Formula	experiment	Method	Result
Sr2PbO4-type cadmium stannate	-	r2SCAN0	formation energy -1.5 eV per atom
olivine-type cadmium orthogermanate	a = 11.12, b = 6.57, c = 5.19 Å (diffraction, on the paper's own axes)	optB86b-vdW	lattice constant a 11.208 Å; lattice constant b 6.615 Å; lattice constant c 5.246 Å